{"formula": "FeCoPd", "sg": "#107", "xc": "DFT (PBE)", "lattice parameter a [Å]": 2.816, "lattice parameter c [Å]": 9.852, "ρ_calc [g cm⁻³]": 9.407, "mean distance to the closest neighbouring atom [Å]": 2.492, "smallest interatomic separation [Å]": 2.401}
{"formula": "HfSnZrTiS8", "sg": "#10", "xc": "rev-vdW-DF2", "density of states N(E) averaged over approximately EF ± 0.4 eV [states/eV per atom]": 0.131}
{"formula": "SnO2", "sg": "P3221", "case": "(0001) surface, 12.5 Å film", "xc": "MACE-MPA-0 (machine-learned potential)", "γ_surf [J/m2]": 0.23}
{"formula": "ScCuSi", "sg": "#189", "case": "(10-10)-oriented surface, 21.9 Å slab", "xc": "PW91", "remark": "doubtful: it includes the strain energy of another functional's geometry", "γ_surf [J/m2]": 1.91}
{"formula": "HfCoNiSi2", "sg": "#129", "case": "(1 0 0)-oriented surface, 3.7 Å slab", "xc": "DFT (PBEsol)", "density of states N(E) averaged over approximately EF ± 0.2 eV [states/eV per atom]": 0.739}
{"formula": "Ga2Al3PSb4", "sg": "#160", "xc": "PET-OMat-S (machine-learned potential)", "volume per atom [Å³ per atom]": 28.1}
{"formula": "ZrSSe", "sg": "#164", "case": "free-standing 2D crystal, thickness of 4 layers", "xc": "PBE0@PBE", "theoretical Eg [eV]": 2.12, "experiment": "ZrSSe (P-3m1): band gap = 1.46 eV (single crystal, n-type, approximate)"}
{"formula": "γ′-Cu3Al", "xc": "DFT (PBE)", "lattice parameter a [Å]": 4.241, "length of lattice vector b [Å]": 5.204, "lattice parameter c [Å]": 4.543, "ρ_calc [g cm⁻³]": 7.208, "mean distance to the closest neighbouring atom [Å]": 2.595, "smallest interatomic separation [Å]": 2.591}
{"formula": "ordered Ge0.5Si0.5O2", "sg": "#113", "xc": "DFT-LDA", "theoretical minimum direct energy gap [eV]": 2.497}
{"formula": "eta-MgZn2", "xc": "DFT (PBEsol)", "density of states N(E) averaged over approximately EF ± 0.4 eV [states/eV per atom]": 0.263}
{"formula": "CoNi2Si6", "sg": "#71", "xc": "DFT (PBEsol)", "lattice parameter a [Å]": 3.779, "length of lattice vector b [Å]": 5.350, "lattice parameter c [Å]": 11.32}
{"formula": "ordered CdS0.25Se0.75", "sg": "#8", "case": "(0 1 0)-oriented surface, 8.5 Å slab", "xc": "DFT (PBEsol)", "theoretical minimum direct energy gap [eV]": 1.621}
{"formula": "MgZnGe2O6", "sg": "R3", "case": "In substituting for Ge (site 1 of 2), 1 in 8", "xc": "DFT-LDA", "net magnetic moment of the simulation cell (spin only) [μB]": 1, "maximum atom-resolved spin moment [μB]": 0.055}
{"formula": "hexagonal trisodium bismuthide", "sg": "#194", "case": "(0001)-oriented surface, 19.3 Å slab", "xc": "HSE06 hybrid DFT", "theoretical minimum direct energy gap [eV]": 0.401, "experiment": "Na3Bi (P63/mmc): band gap = 0.36 eV (film, 1 layer, 5 K, scanning tunnelling spectroscopy)"}
{"formula": "ScNbSe2Te2", "sg": "#31", "case": "free-standing 2D crystal, thickness of 2 layers", "xc": "PBE+D3(BJ)", "cleavage energy [J/m2]": 0.49}
{"formula": "ordered ZnTe0.75S0.25", "sg": "#215", "case": "Cu(Zn), 25% Cu doping", "xc": "DFT (PBE)", "lattice parameter a [Å]": 5.927, "mean dopant–neighbour distance over the 4 closest atoms [Å]": 2.531, "change in average atomic volume [%]": -3.741}
{"formula": "CaCdZn", "sg": "#46", "xc": "DFT (PBE)", "density of states N(E) averaged over approximately EF ± 0.4 eV [states/eV per atom]": 0.573}
{"formula": "orthorhombic MgSiN2", "sg": "Pna21", "xc": "DFT (PBE)", "lattice parameter a [Å]": 5.309, "length of lattice vector b [Å]": 6.495, "lattice parameter c [Å]": 5.027, "ρ_calc [g cm⁻³]": 3.081, "mean distance to the closest neighbouring atom [Å]": 1.836, "smallest interatomic separation [Å]": 1.745, "experiment": "a = 5.282, b = 6.459, c = 4.986 Å (293 K, powder XRD, on the paper's own axes), density = 3.12 g/cm³ (X-ray density, X-ray powder diffraction)"}
{"formula": "Ba2ZrTiO6", "sg": "#225", "case": "Hf(Ti), site fraction 1/4", "xc": "DFT (PBEsol)", "remark": "doubtful", "substitution energy [eV]": -0.79}
{"formula": "B20 RuGe", "sg": "#198", "case": "(0 0 1)-oriented surface, 4.8 Å slab", "xc": "DFT-LDA", "γ_surf [J/m2]": 1.62}
{"formula": "Mo3S5Se", "sg": "Cm", "case": "Cl substituting for S (site 3 of 5), 10% Cl", "xc": "DFT (PBE)", "theoretical widest band gap in the vicinity of the Fermi level [eV]": 0.649, "theoretical E_LUMO − E_HOMO [eV]": 0.000}
{"formula": "In3AlGaP5", "sg": "#8", "case": "(0 1 0)-oriented surface, 4.0 Å slab", "xc": "r2SCAN+rVV10", "ionisation energy [eV]": 5.79}
{"formula": "ordered W0.6Mo0.4", "sg": "#12", "case": "(1 0 0)-oriented surface, 7.0 Å slab", "xc": "PET-OMAD-S (machine-learned potential)", "γ_surf [J/m2]": 3.67}
{"formula": "hafnium(IV) silicate", "sg": "#65", "case": "(0 1 0)-oriented surface, 6.5 Å slab", "xc": "PET-OMAD-S (machine-learned potential)", "γ_surf [J/m2]": 1.07}